Calculated properties

HSE06 run on tetragonal double perovskite Sr2GaSbO6 finished: calculated band gap = 3.34 eV; vs experiment: band gap = 3.83 eV (B-site ordered tetragonal double perovskite, powder, 300 K, diffuse reflectance)
r2SCAN+rVV10 run on CuAlSnS4 (space group P4122, no. 91) finished: calculated band gap = 1.11 eV
r2SCAN run on ThCo2Ni3 (space group Cmmm, no. 65) finished: calculated band gap = 0.00 eV
HSE06+D3 run on chalcopyrite MgSnAs2 (space group I-42d, no. 122) finished: calculated band gap = 1.47 eV
r2SCAN run on Sr3Ga3TaSi2O14 (space group P321) finished: calculated band gap = 4.67 eV
r2SCAN run on YHf3Ir2 (space group Fd-3m, no. 227) finished: calculated band gap = 0.00 eV
HSE06 run on GaNbO4 (space group C2/m) finished: calculated band gap = 5.22 eV
HSE06 run on ilmenite TiSnO3 finished: calculated band gap = 1.93 eV; vs experiment: band gap = 1.82 eV (powder, diffuse reflectance)